First-principles data

compound & symmetry & case & method & volume [Å³ per atom] & observed \\
\hline
silicon diselenide & Ibam & P = 4 GPa & r2SCAN+rVV10 & 23.6 & SiSe2 (Ibam) at ambient pressure: volume = 28.25 Å³/atom (diffraction) \\